Calculated properties

PBEsol gives Li$_{2}$FeTe$_{2}$ (P$\bar{4}$m2) (under biaxial strain of +1% in the (001) plane) (remark: not the ground state) a magnetic moment of 0.79 μB per atom.
PBE predicts that ZnTiCSe (R3m) (remark: without LO-TO splitting) has a highest Γ-point phonon frequency of 791 cm^-1.
PBEsol gives YSc$_{4}$In$_{3}$N$_{8}$ (Pm) a hole eff. mass (directional harmonic avg.) of 0.588 m_e.
PBE gives In$_{3}$AlN$_{4}$ (C2/m) a shortest In–X distance (X in the first shell) of 2.278 angstrom and a maximum first-shell bond length around indium of 2.444 angstrom.
rev-vdW-DF2 predicts that Al$_{2}$PSb (P$\bar{4}$m2) has a calculated E$_{g}$^dir of 0.652 eV.
PBE gives Sn$_{5}$Ge$_{5}$Si$_{2}$ (Cm) a ΔH$_{f}$ of 0.08 eV/atom.
PBEsol gives InP (P-6m2) a D(E) averaged from about 0.2 eV below to about 0.2 eV above E$_{F}$ of 0.494 states/eV per atom, a Fermi velocity averaged over the Fermi surface of 8.514 10⁵ m/s and a relative energy vs. the wurtzite polymorph of 348.6 meV per atom.
HSE06@PBE gives GaAl$_{2}$Sb$_{3}$ (P3m1) a calculated bandgap energy of 1.13 eV.
MACE-MPA-0 (machine-learned potential) gives Fe$_{4}$Co$_{3}$Mn (Cmmm) a V/N of 11.6 A^3/atom.
PET-OMat-S (machine-learned potential) predicts that SrCu$_{2}$O$_{2}$ (I4$_{1}$/amd) (under biaxial strain of -1% in the (110) plane) has a V/N of 14.9 A^3/atom.
HSE06+D3(BJ)-ATM predicts that Zn$_{4}$S$_{3}$Se (Pm) has a calculated E$_{g}$^dir of 2.949 eV.
PBEsol predicts that Hf3Ti2Ga3 (P63/mcm) has a D(E) averaged from about 0.4 eV below to about 0.4 eV above E$_{F}$ of 0.865 states/eV per atom, a spin polarisation near the Fermi level of -4.57 % and a largest atomic spin magnetic moment of 0.206 μ_B.
r2SCAN gives InBi (Pmmn) (remark: doubtful) an E − E(F$\bar{4}$3m) of 79.31 meV per atom.
PET-MAD-S 1.6 (machine-learned potential) predicts that HfSi (P6$_{3}$/mmc) (optimized from the NiAs prototype) (remark: doubtful: it relaxed to a cell whose proportions differ from the given one's by over 8%) has an E − E(Cmmm) of -42.84 meV per atom.
PBE predicts that Al3In2P3Sb2 (Cm) has a m$_{e}$* of 0.09 m_e.
PBE predicts that W2Sn2Se7Te (P3m1) (remark: doubtful: it includes the strain energy of another functional's geometry) has a ΔH$_{f}$ of -0.16 eV/atom.
PBE+D3(BJ) gives CuBr-IV (P4/nmm) a lowest ω$_{opt}$(Γ) (< 0 if imaginary) of 60.28 cm^-1.
PET-OMat-S (machine-learned potential) predicts that Sc2CoFeO6 (R3) has a C44 of 89.79 GPa.
rev-vdW-DF2 gives Pt$_{4}$S$_{3}$Se$_{4}$Te (Pm) (under biaxial strain of +1% in the (001) plane) a maximum first-shell bond length around tellurium of 3.313 angstrom and a lattice strain Δd/d$_{0}$ of the (001) planes of -0.957 %.
PET-OMAD-S (machine-learned potential) gives Hf4TaC5 (R-3m) a V/N of 11.9 A^3/atom.
bond-order (force field) predicts that ZnTe ([001] axis strained by +1.6%, remaining dimensions unchanged) has a strain energy E$_{s}$ of 1.651 meV per atom and a uniaxial normal stress (compression negative) of 1.185 GPa.
LDA gives Ga4PAsSb2 (I-4) an aggregate shear-wave velocity V$_{S}$ of 2.747 km s⁻¹ and a θ$_{D}$ from the mean sound velocity of 314.6 K.
PBEsol gives Sr2HgCrS4 (P4/mmm) (+4.5% shear strain between [001] and [100]) a calculated bandgap energy of 0.42 eV.
GW (G0W0@PBE) predicts that marcasite-type OsP2 (Pnnm) (-2% uniaxial strain along [100]) has a calculated E$_{g}$^dir of 1.023 eV.
LDA gives InAlZnO$_{4}$ (R3m) (under biaxial strain of +2% in the (0001) plane) a calculated E$_{g}$^dir of 1.790 eV.
HSE06 gives Mg$_{3}$ZnS$_{4}$ (Cmmm) (at 6 gigapascals) a calculated E$_{g}$^dir of 2.680 eV.
PBE gives a sheet of MoWS4 (+4.5% uniaxial strain in its plane, at right angles to a shortest lattice vector) a cell parameter a of 3.156 angstrom, a b-axis lattice constant of 5.767 angstrom, a mean nearest-neighbor separation of 2.416 angstrom, a vertical distance between the top and bottom atoms of 3.097 angstrom, a shortest S–X distance (X in the first shell) of 2.415 angstrom and a maximum first-shell bond length around sulfur of 2.466 angstrom.
SevenNet-0 (machine-learned potential) predicts that LaTaO$_{4}$ (P2/c) has a V/N of 14.1 A^3/atom. As measured, LaTaO4 (Cmc21) has a volume of 13.63 Å³/atom (diffraction).
PBE+D3(BJ) gives HfZrTiTe$_{6}$ (P3m1) a V/N of 27.3 A^3/atom.
PBEsol predicts that MgCdTe$_{2}$ (P3m1) (under biaxial strain of -1.5% in the (0001) plane) has a hole eff. mass (directional harmonic avg.) of 0.280 m_e, a strain energy E$_{s}$ of 3.379 meV per atom and an average in-plane stress (tensile positive) of -1.027 GPa.
SCAN gives TiNbN2 (P4/mmm) (+0.8% uniaxial strain along [001]) a V/N of 10.2 A^3/atom.
PBEsol gives Mn5FeGe2 (Amm2) (+3% shear strain between [100] and [010]) a mean nearest-neighbor separation of 2.466 angstrom, a shortest Mn–X distance (X in the first shell) of 2.447 angstrom and a maximum first-shell bond length around manganese of 2.648 angstrom.